DFT results

With an estimate of Ce³⁺'s light (PBEsol ΔSCF and a learned potential's force constants), we obtain for N8 Si5 Sr2 [Cc] an estimated Ce³⁺ Stokes shift of 0.35 eV and an estimated PL linewidth of each Ce(III) doublet component at T = 300 K of 239 meV.
Calculations on As2 Co5 Fe1 Mg2 [P4/mbm] with r2SCAN yield an atomic volume of 13.3 Å3/atom.
Calculations on O29 Re4 Ta4 V2(0001) [R32] with HSE06, as a correction to r2SCAN+rVV10 (remark: the crystal distorts in a learned potential) yield an ionisation energy calculated with HSE06 of 10.06 eV and an EA (HSE06) of 7.69 eV.
Calculations on Hf3N4 [Cmcm] with r2SCAN yield a magnetic moment per atom of 0.00 μ_B/atom.
With r2SCAN, we obtain for cupromolybdite (Cu<sub>3</sub>Mo<sub>2</sub>O<sub>9</sub>) a B<sub>0</sub> of 56 GPa.
Calculations on Ga6 Pt6 Sr5(111) [Im-3m] with r2SCAN yield a surface energy of 0.87 J m⁻².
With r2SCAN, we obtain for Y3Sc7O14 [P1] a B<sub>0</sub> of 180 GPa.
With r2SCAN, we obtain for Al2 B1 Nd2 Ru2(001) [I4/mmm] a WF of 2.37 eV.
Calculations on NiRhIr2Pt2 [P2/m] with LDA yield a magnetic moment per atom of 0.00 μ_B/atom.
Calculations on Co1 Ge2 Li1 [Fm-3m] with r2SCAN yield an E<sub>form</sub> of -0.04 eV/atom.
Calculations on As1 H4 Si2 [R-3] with a fit to the RPA's screening (on r2SCAN's bands) yield an inverse screening length of 1.10 Å⁻¹.
With r2SCAN+rVV10, we obtain for H2 O8 Sb2 Sn1 [C2/m] a shear modulus of 59 GPa and a Young's modulus of elasticity of 148 GPa.
With r2SCAN, we obtain for CaAl2As2 [P63/mmc] a magnetic moment per atom of 0.00 μ_B/atom.
Calculations on Ni3Cu [I4/mmm] with r2SCAN yield a B<sub>0</sub> of 205 GPa.
Calculations on As2 Cd2 Se2 Sr3 [R-3m] with r2SCAN+rVV10 yield a B<sub>0</sub> of 51 GPa.
Calculations on TaMnIr2 [P4/mmm] with r2SCAN yield an average energy of a set of vacancies of 2.04 eV.
With r2SCAN, we obtain for Cs1 Pt4 [P6<sub>3</sub>/mmc] an atomic volume of 30.7 Å3/atom.
With r2SCAN, we obtain for Co1 Mn4 Pb2 [I4/mcm] an E<sub>form</sub> of 0.05 eV/atom.
With HSE06, we obtain for Ba3 F2 O5 Y2 [I4/mmm] a calculated lowest direct bandgap of 5.22 eV and a calculated band gap with SOC of 5.17 eV.
Calculations on Al1 O4 Sb1(310) [I4<sub>1</sub>md] with r2SCAN+rVV10 (remark: may be polar) yield a surface energy of 1.93 J m⁻².
With r2SCAN, we obtain for NiHg3 [Cmme] a magnetic moment per atom of 0.00 μ_B/atom.
With r2SCAN+rVV10, we obtain for a neutral Ga vacancy in InGaAs2 [Pna21] a change in net magnetic moment per vacancy of 0.00 Bohr magnetons.
Calculations on VO2F [C2/m] with r2SCAN+rVV10 yield a density of 2.88 g cm⁻³ and a cohesive energy (E<sub>coh</sub>) of 5.52 eV/atom.
Calculations on Be4 S5 Se1 Zn2 [Cm] (carriers: electrons) with HSE06 yield a HSE06 electron effective mass along the lightest direction of 0.38 m₀, a HSE06 conduction-band effective mass in the heavy-mass direction of 0.39 m₀, an assured DOS mass m<sub>d</sub>* for electrons from HSE06 of 0.45 m₀, a N<sub>v</sub>*K* (electrons, HSE06) of 3.2, an assured n-type complexity factor calculated with the HSE06 hybrid functional of 1.2 and a smallest HSE06 direct gap between the first and second conduction bands near the band edge of 1.18 eV.